DFT results

Within GGA-PBEsol, tetragonal MnCuRbTe2 (space group I-4m2) is found to have a highest spin moment of any atom of 4.074 μB.
Within DFT-LDA, tetragonal SnInCu2Ag2Sc2 (space group P-4m2) is found to have an atomic volume of 17 Å3/atom.
Within DFT-LDA, pyrochlore bismuth iridate is found to have a mean density of states in a window of roughly ±0.4 eV centred on EF of 0.344 states/eV per atom.
Within r2SCAN meta-GGA, monoclinic Ga3Cr7 (space group C2/m) (+4.5% [010] uniaxial strain) (remark: doubtful) is found to have a net magnetic moment μ of 0.3 μ_B/atom.
Within GGA-PBEsol, tetragonal In5LiS4Se4 (space group P-42m) is found to have a lowest zone-centre optic mode frequency (negative when imaginary) of 41.39 cm-1.
Within SevenNet-l3i5 (machine-learned potential), orthorhombic Ni6PdIr2Fe3 (space group Pmm2) (biaxially strained by +2.4% in the (001) plane) is found to have an atomic volume of 12 Å3/atom.
Within SCAN+rVV10, L12 FePt3 (space group Pm-3m) (-0.8% biaxial strain in the (001) plane) (remark: not the ground state) is found to have a calculated band gap of 0.0 eV.
Within PET-OMat-S (machine-learned potential), eta2-CuAl (space group C2/m) (biaxially strained by +2.25% in the (001) plane) is found to have an atomic volume of 14 Å3/atom. Measurements on unstrained CuAl (C2/m) find a volume of 14.03 Å³/atom (diffraction).
monoclinic In4BaSb2 (space group C2/m) was studied in GGA-PBEsol, where its atomic volume equals 30 Å3/atom.
Within HSE06 hybrid DFT, orthorhombic NiSrF4 (space group Cmcm) is found to have a highest spin moment of any atom of 1.803 μB.
U2Co3Si (space group P63/mmc) was studied in GGA-PBEsol, where its mass density equals 13.84 g/cm³, its average nearest-neighbor distance ⟨dNN⟩ equals 2.461 Å, its unit cell dimension a equals 5.037 Å, its unit-cell parameter c equals 7.436 Å and its average Co-site bond length (12 nearest neighbors) equals 2.648 Å. In experiments on it, a = 5.139, c = 7.585 Å (MgZn2 type).
Within GGA-PBEsol, orthorhombic Ga2CoO6 (space group Pnnm) (FM) is found to have a net magnetic moment μ of 0.3 μ_B/atom.
SbNi2GaO6 (space group R3) was studied in SCAN+rVV10, where its formation enthalpy equals -1.7 eV/atom.
K4Ge4As2SbP (space group Cm) was studied in GGA-PBEsol, where its formation enthalpy equals -0.3 eV/atom.
tetragonal Ag2InSb (space group P4/mmm) was studied in HSE06 hybrid DFT (remark: doubtful: it includes the strain energy of another functional's geometry), where its formation enthalpy equals 0.2 eV/atom.
cubic InPd (space group Pm-3m) (biaxially strained by +1.5% in the (111) plane) was studied in vdW-DF-cx (remark: doubtful), where its strain energy per atom equals 4.221 meV/atom.
rhombohedral Ga4NAs2P (space group R3m) (at 5 GPa) was studied in PET-OMAD-S (machine-learned potential), where its atomic volume equals 18 Å3/atom.
cubic SnCoNi2 (space group F-43m) was studied in DFT-LDA, where its mean density of states in a window of roughly ±0.2 eV centred on EF equals 1.224 states/eV per atom, its mean Fermi velocity ⟨vF⟩ equals 1.920 10⁵ m/s and its highest spin moment of any atom equals 0.000 μB.
Within PET-OMat-S (machine-learned potential), Co3Pt3Cu (space group Cm) is found to have an atomic volume of 13 Å3/atom.
Within LDA+SOC, orthorhombic Mg5Ti3 (space group Pmmm) is found to have a mean density of states in a window of roughly ±0.2 eV centred on EF of 1.128 states/eV per atom and a highest spin moment of any atom of 0.002 μB.
rhombohedral Cu3Pt4 (space group R3) (-1.5% [1-100] uniaxial strain) was studied in MEAM (force field), where its strain energy per atom equals 1.437 meV/atom and its σ_uniaxial (tensile > 0) equals -2.243 GPa.
Bi2GeN (space group P63/mmc) was studied in r2SCAN meta-GGA, where its formation enthalpy equals 0.8 eV/atom.
Within rVV10, Cu2Te3 (space group R-3m) is found to have an atomic volume of 24 Å3/atom.
tetragonal SnMg2S4 (space group I-42m) was studied in SG4, where its electron effective mass m* equals 0.34 m₀.
YTi2Ru3 (space group P4/mmm) was studied in MS-B86bl (remark: doubtful: it includes the strain energy of another functional's geometry), where its formation enthalpy equals -0.6 eV/atom.
Within HSE06 hybrid DFT, Cd4ZnO5 (space group R3m) is found to have a calculated band gap of 1.1 eV. As measured, Cd0.8Zn0.2O (alloy, Fm-3m) has an optical gap of 2.52 eV (film, Optical gap).
Within HSE06+D3, C12H4P2Se2 (space group P-1) (at 2 GPa) is found to have an atomic volume of 13 Å3/atom.
tetragonal Ga5IrZr (space group P4/mmm) (biaxially strained by +2% in the (001) plane) was studied in r2SCAN meta-GGA, where its unit cell dimension a equals 4.306 Å, its unit-cell parameter c equals 6.571 Å, its mass density equals 8.613 g/cm³, its average nearest-neighbor distance ⟨dNN⟩ equals 2.642 Å, its shortest Ir–neighbor distance in the first coordination shell equals 2.539 Å and its longest Ir bond length in the first coordination shell equals 2.539 Å.
rhombohedral ordered Sn0.5Si0.5C (space group R3m) (fixed GeSiC2 cell) was studied in SCAN, where its mean density of states in a window of roughly ±0.2 eV centred on EF equals 0.093 states/eV per atom.
Within SOGGA11, orthorhombic VW4B6 (space group Cmmm) (fixed Ta4VB6 cell) is found to have a mean density of states in a window of roughly ±0.4 eV centred on EF of 0.474 states/eV per atom.
cubic LiNiAs (space group F-43m) was studied in r2SCAN meta-GGA, where its atomic volume equals 14 Å3/atom.
rhombohedral ordered Sb2S0.5Se1.5Te (space group R3m) (-3% (0001) biaxial strain, out-of-plane dimension fixed) was studied in r2SCAN+D3(BJ) (remark: doubtful: the gap is so narrow that the bands may be inverted), where its mh* (harmonic average over directions) equals 0.243 m₀.